DFT results

crystal; symmetry; system; functional; remark; result; experiment
SrCoGa₄; No. 51; compare: mixture; LDA against the same mixture relaxed again; -; energy in LDA above the mixture of its competing phases 19 meV per atom; -
Bi-I; -; no spin; DFT-r2SCAN; -; volume 37 Å³/atom; Bi (R-3m): volume 35.07 Å³/atom (78 K, diffraction)
Hf₈Sn₇O₂₈(CO₄); No. 69; (101) facet; DFT-r2SCAN; perhaps lowered by a distortion; surface energy 0.9 J/m2; -
ZnGa₂SiAs₄(101) surface; No. 121; -; DFT-r2SCAN; -; surface energy 0.9 J/m2; -
Rb₂TiTeO₆; No. 146; -; DFT-r2SCAN; -; net magnetic moment 0.0 μB/atom; -
Ga₂GeO₅; No. 62; -; DFT-r2SCAN; -; bulk modulus 146 GPa; -
Mg₂InPN₄; No. 7; -; DFT-r2SCAN; -; theoretical band gap 2.7 eV; -
TaVO₅(100) surface; No. 62; -; the study of adsorption in HSE06 (starting from r²SCAN's structures); -; adsorption energy of CO by HSE06 -0.39 eV; -
Rb₂CdSnTe₄(110) surface; No. 121; -; band alignment (HSE06, as a correction to r²SCAN+rVV10); about 2.1 eV more on a face of like energy; margin for making oxygen at pH 7 by HSE06 -1.68 eV; -
BaTeS₃; No. 62; -; r²SCAN+rVV10; -; net magnetic moment 0.0 μB/atom; -
Rb₂InGe₄As₇; No. 8; -; DFT-r2SCAN; -; volume 29 Å³/atom; -
Ba₂ThO₄(010) surface; No. 55; -; DFT-r2SCAN; -; surface energy 0.7 J/m2; -